Computed values

We ran DFT-r2SCAN on trilithium niobate in P4₁22, No. 91 and found that its density is 3.98 g/cm³, its energy above competing phases is -30 meV/atom and its cohesive energy is 5.44 eV/atom.

When Mn₂IrAl in Pm, No. 6 is calculated with DFT-r2SCAN, the volume is 14.0 Å³ per atom.

When Mg₃Cd₂O₅ in P4/nmm, No. 129 is calculated with DFT-r2SCAN, the energy of formation is -2.22 eV per atom.

We ran DFT-r2SCAN on CsCl-type LuPd and found that its energy of formation is -0.94 eV per atom.

When CrGe₂O₆ in I4₁md, No. 109 is calculated with r2SCAN+U, the energy of formation is -1.95 eV per atom.

We ran DFT-HSE06 on Y3BO3N2 in Pmmm and found that its calculated least direct gap is 4.11 eV.

We ran DFT-PBEsol on Mo₂MnAlGe₅ in C2, No. 5 and found that its net moment is 0.00 μB per atom.

When ZnMo₂O₅ in P3m1, No. 156 is calculated with r2SCAN+U, the volume is 11.0 Å³ per atom.

When diiron triselenide in Imm2, No. 44 is calculated with DFT-r2SCAN, the energy of formation is -0.31 eV per atom.

We ran r2SCAN+U on La₄Ti₂TcO₁₂ in R3̄, No. 148 and found that its volume is 12.5 Å³ per atom.

When Fe₃GaO₆ in Pna2₁, No. 33 is calculated with DFT-HSE06, the calculated band gap is 3.49 eV.

We ran DFT-r2SCAN on barium dimolybdate in P4/mmm, No. 123 and found that its calculated least direct gap is 0.58 eV.

We ran r2SCAN+U+rVV10 on CuFe₂GeC₂O₄F₁₂ in C2/c, No. 15 and found that its largest atomic moment is 4.05 μB, its magnetisation is 0.37 T and its lead of parallel spins over the best other order is -63 meV per magnetic atom.

When CaMnHf2Se6 in P-1 is calculated with DFT-r2SCAN, the net moment is 0.00 μB per atom.

When Ni4AlPSe4 in R3m is calculated with r2SCAN+rVV10, the volume is 17.2 Å³ per atom.

We ran DFT-r2SCAN on tristrontium diphosphide in I4₁/amd, No. 141 (spin polarisation off) and found that its energy of formation is -1.04 eV per atom. In the lab, Sr3P2 (phase not stated) shows a formation enthalpy of -152 kcal/mol, or -1.32 eV/atom (298 K).

We ran r2SCAN+DMFT at 600 K with a fixed double counting on YFe2GeSi in I4mm (double counting: fixed, bands: r2scan, kelvin: 600) and found that its magnetic ions' share of the states at the poorer edge of the gap by DMFT, taken as 0 if there is no gap or a wide band sets it is 0.00 %.

We ran r2SCAN+U on orthorhombic FeGaO3 in Pna21 and found that its largest atomic moment is 3.88 μB, its magnetisation is 0.00 T and its lead of parallel spins over the best other order is -163 meV per magnetic atom. Experimentally, it has an ordered moment of 3.9 μB (Pc2_1n, for Fe, Fe1 site) and a saturation moment per atom of 0.09 μB (orthorhombic Pc2_1n, ceramic, 5 K, vibrating sample magnetometry).

We ran DFT-r2SCAN on SnPO3Cl3 in P-1 and found that its net moment is 0.00 μB per atom.

When LaPd₂VO₆ in P1̄, No. 2 is calculated with DFT-r2SCAN, the energy of formation is -2.11 eV per atom.

When InTi₃N₅ in P4/nmm, No. 129 is calculated with DFT-r2SCAN, the density is 4.55 g/cm³, the energy above competing phases is 95 meV/atom, the cohesive energy is 5.74 eV/atom and the states at Fermi level is 0.33 per eV per atom.

We ran r2SCAN+rVV10 on Ca₃₈Mn₇Bi₁₅N₁₅ in P4/mmm, No. 123 and found that its density is 5.32 g/cm³, its energy above competing phases is 0 meV/atom and its cohesive energy is 4.05 eV/atom.

When Sr₂Cu₂IrO₅ in P1̄, No. 2 is calculated with DFT-r2SCAN, the energy of formation is -1.59 eV per atom.

We ran DFT-r2SCAN on NiPd₂Ag₂ in R3̄m, No. 166 and found that its volume is 15.1 Å³ per atom.